DFT results

As measured, unstrained Fe3Pt (Cu3Au type, Pm-3m) has a saturation moment per atom of 2.24 μB (0 K, ordered state). According to LDA (VWN), L12 Fe3Pt [Pm-3m, cubic] (-1.2% biaxial strain in the (110) plane) has a magnetic moment per atom of 2.1 μ_B/atom.
According to DFT (r2SCAN), LuScTi4Co6 [I4/mmm] (at 2.5 GPa) has a lowest ω_opt(Γ) (< 0 if imaginary) of 97.08 cm-1.
According to hybrid DFT (HSE06), trigonal CaCd5As4 [P-3m1, trigonal] (on the lattice of CaMg5As4) (remark: doubtful) has a calculated band gap Eg of 0.3 eV.
According to r²SCAN+SOC, monoclinic K2CaZn2Te4 [C2/m, monoclinic] has a V/N of 33 Å^3/atom.
According to DFT (r2SCAN), rhombohedral KYTe2 [R-3m, rhombohedral] has a static dielectric constant of 12.
At the DFT-PBEsol level, rhombohedral CaCu2Al [R-3m, rhombohedral] (remark: without LO-TO splitting) shows a highest Γ-point phonon frequency of 342 cm-1.
In experiments on TiC (Fm-3m), the volume is 10.13 Å³/atom (diffraction). According to DFT (LDA), rock-salt TiC [Fm-3m, cubic] has a V/N of 10 Å^3/atom.
According to vdW-DF-cx, orthorhombic BeHg3Se2Te2 [Pmm2, orthorhombic] has a calculated band gap Eg of 0.0 eV.
According to DFT-PBEsol, Lu2Pd2Si [Immm] has a V/N of 19 Å^3/atom.
At the HISS level, monoclinic Pb2Sn2Se3Te [Cm, monoclinic] shows a calculated band gap Eg of 0.6 eV.
At the DFT-PBEsol level, TaNb2Mo3 [Cmmm] shows a resistivity ρ at 300 K of 5 μΩ cm.
At the N12 level, tetragonal Ga3AlSb4 [P-4m2, tetragonal] shows a V/N of 29 Å^3/atom.
According to DFT-PBEsol, tetragonal Cs2NiF5 [P4/mmm, tetragonal] (-3.6% uniaxial strain along [001]) has a Γ-point frequency of the computational cell's topmost phonon branch of 560.6 cm-1, a maximum local spin moment of 0.565 μB, an E(ε) − E(0) of 5.996 meV atom⁻¹ and a uniaxial stress (tension positive) of -2.711 GPa.
At the MACE-MPA-0 (machine-learned potential) level, tetragonal InGaTe2 [I4/mcm, tetragonal] (-1.5% uniaxial strain along [100], other dimensions held) shows a lowest ω_opt(Γ) (< 0 if imaginary) of -29.74 cm-1.
At the DFT (r2SCAN) level, Ga2InAsSb2 [Imm2] shows a Γ-point frequency of the computational cell's topmost phonon branch of 228.9 cm-1.
At the hybrid DFT (HSE06) level, rhombohedral Ti2AgAl3 [R-3m, rhombohedral] shows a ΔEf of -0.3 eV/atom.
According to DFT (LDA), tetragonal KCu2As2 [I4/mmm, tetragonal] has a DOS near EF (about ±0.2 eV) of 0.300 states/eV per atom.
As measured, unstrained KN3 (I4/mcm) has a volume of 16.62 Å³/atom (diffraction). According to MS1, tetragonal KN3 (-3% uniaxial strain along [100]) has a V/N of 17 Å^3/atom.
According to optB88-vdW, orthorhombic Sc4Sb2AsTe [Cmmm, orthorhombic] has a calculated band gap Eg of 0.0 eV.
At the DFT (r2SCAN) level, rhombohedral Sr3La4O9 [R32, rhombohedral] (on the lattice of Ba3La4O9) shows a calculated Eg^dir of 3.410 eV.
According to HSEsol+SOC, tetragonal CoSn2 [I4/mcm, tetragonal] has a calculated band gap Eg of 0.0 eV.
According to DFT-PBEsol, tetragonal Ti2MoGa [P4/mmm, tetragonal] (remark: without LO-TO splitting) has a highest Γ-point phonon frequency of 296 cm-1.
According to DFT (r2SCAN), HfZr3H8 [I4/mmm] has a V/N of 9 Å^3/atom.
According to BEEF-vdW, orthorhombic TiNbRu3Al [Amm2, orthorhombic] has a DOS near EF (about ±0.2 eV) of 0.218 states/eV per atom.